First-principles data

LDA gives Zn<sub>3</sub>MgTe<sub>4</sub> in P-43m, No. 215 (+3% equibiaxial strain in (110)) a theoretical minimum direct band gap of 1.003 eV. In experiments on unstrained Zn3MgTe4 (alloy, F-43m), the band gap is 2.4 eV (UV-vis-NIR transmittance).
HSE12 predicts that SnSi<sub>7</sub> in Pmm2, No. 25 has a theoretical band gap of 1.04 eV.
r2SCAN predicts that ScAg<sub>2</sub>NaCl<sub>6</sub> in R-3, No. 148 (uniaxially strained by -2% along [1-100]) has a lowest zone-centre optic mode frequency (negative when imaginary) of 33.37 cm^-1, an average ε<sub>∞</sub> of 3.459 and a directionally averaged long-wavelength refractive index of 1.860.
r2SCAN gives PdIn in P63/mmc a cell volume per atom of 20.2 Å³/atom.